Computed values

Task: estimate the DFT (r2SCAN) result for Nb4TaC5 in I4/m.
Answer: theoretical band gap 0.00 eV

Q: What does rev-vdW-DF2 give for BTe in P-3m1 (on the lattice of BSe)?
A: The theoretical band gap is 0.00 eV.

Q: What does PBEsol+DMFT give for Hf$_{2}$VS$_{4}$Se$_{2}$ in P3m1?
A: The theoretical band gap is 0.00 eV.

Q: What does hybrid DFT (HSE06) give for TlTaF6 in R-3m?
A: The theoretical band gap is 7.23 eV.

Task: estimate the hybrid DFT (HSE06) result for CaSnZn2O4 in P2/m.
Answer: theoretical band gap 1.07 eV

Q: What does rSCAN give for CsCdCoH$_{6}$ in P312 (at 12 GPa)?
A: The theoretical band gap is 2.29 eV.

Task: estimate the rev-vdW-DF2 result for CS2 in Pa-3 (+0.8% biaxial strain in the (001) plane).
Answer: theoretical band gap 3.01 eV

Task: estimate the hybrid DFT (HSE06) result for In$_{5}$Ga$_{2}$SbN$_{8}$ in P3m1 (on the lattice of In5Ga2AlN8).
Answer: theoretical band gap 0.00 eV

Task: estimate the optB88-vdW result for TiWS$_{2}$Se$_{2}$ in P-3m1 (+1% biaxial strain in the (0001) plane).
Answer: theoretical band gap 0.00 eV

Task: estimate the hybrid DFT (HSE06) result for U$_{2}$TlSe$_{6}$ in Immm.
Answer: theoretical band gap 0.00 eV

Q: What does optPBE-vdW give for W$_{2}$Rh$_{2}$CoAl$_{5}$ in P-1 (P-1 order)?
A: The theoretical band gap is 0.00 eV.

Task: estimate the WC result for rhombohedral lead(II) zirconate in R3c.
Answer: theoretical band gap 2.91 eV

Q: What does hybrid DFT (HSE06) give for Pt3ZrO in Pm-3m?
A: The theoretical band gap is 0.00 eV.

Q: What does hybrid DFT (HSE06) give for PuSe$_{2}$ (plutonium diselenide) in P4/nmm (+1.5% biaxial strain in the (001) plane)?
A: The theoretical band gap is 0.00 eV.

Q: What does DFT (r2SCAN) give for ordered Rb$_{0.5}$NaLi$_{1.5}$P in R-3m?
A: The theoretical band gap is 1.41 eV.

Task: estimate the hybrid DFT (HSE06) result for RbKCdO$_{2}$ in I4mm (-3% biaxial strain in the (001) plane).
Answer: theoretical band gap 2.98 eV

Task: estimate the PBEsol+U result for TlNiAlF$_{6}$ in P312.
Answer: theoretical band gap 4.44 eV

Q: What does DFT (PBEsol) give for CaUSi$_{4}$ in I-4m2?
A: The theoretical band gap is 0.00 eV.

Q: What does TASK give for ordered Mg$_{1.5}$Zn$_{0.5}$VO$_{4}$ in R-3m (+2.4% uniaxial strain along [0001])?
A: The theoretical band gap is 0.00 eV.

Task: estimate the hybrid DFT (HSE06) result for NaScS2 in P63/mmc.
Answer: theoretical band gap 2.67 eV

Q: What does hybrid DFT (HSE06) give for Na$_{2}$CN$_{2}$ (sodium carbodiimide) in C2/m?
A: The theoretical band gap is 4.28 eV.

Q: What does DD-RSH-CAM give for Y3Al3In2N8 in P2/m (on the lattice of Y3Sc3In2N8)?
A: The theoretical band gap is 2.55 eV.

Task: estimate the r2SCANh result for ordered CuSbSe$_{0.75}$S$_{0.25}$Te in Pm.
Answer: theoretical band gap 0.96 eV

Q: What does HSE06+D3 give for C$_{14}$H$_{24}$Si$_{2}$ in C2/m (at 1.5 GPa)?
A: The theoretical band gap is 5.56 eV.

Q: What does DD-r2SCANH give for Li$_{2}$BeSnSe$_{4}$ in I-4?
A: The theoretical band gap is 3.29 eV.

Task: estimate the LDA (VWN) result for wurtzite zinc monoxide in P6$_{3}$mc (-2.4% biaxial strain in the (10-10) plane).
Answer: theoretical band gap 0.72 eV
Experimentally, unstrained ZnO (wurtzite, P63mc) has a band gap of 3.38 eV.

Q: What does vdW-DF-cx give for Sb$_{4}$Se$_{3}$ in R-3m?
A: The theoretical band gap is 0.00 eV.

Task: estimate the r2SCAN+rVV10 result for PtSeO$_{4}$ in Cmcm (at 2.5 GPa).
Answer: theoretical band gap 0.67 eV

Task: estimate the DFT (LDA) result for Zn3PdGa2Al3 in P-62m.
Answer: theoretical band gap 0.00 eV

Q: What does hybrid DFT (HSE06) give for UH2O4 in Cmce (+2% biaxial strain in the (100) plane)?
A: The theoretical band gap is 4.00 eV.

Task: estimate the hybrid DFT (HSE06) result for Cd$_{3}$Be$_{3}$SSe$_{5}$ in Cm.
Answer: theoretical band gap 2.55 eV

Task: estimate the r2SCANh result for BiOF (bismuthyl fluoride) in R-3m (+4.5% shear strain between [1-100] and [0001]).
Answer: theoretical band gap 4.20 eV
When unstrained BiOF (P4/nmm) is measured, the band gap is 3.4 eV.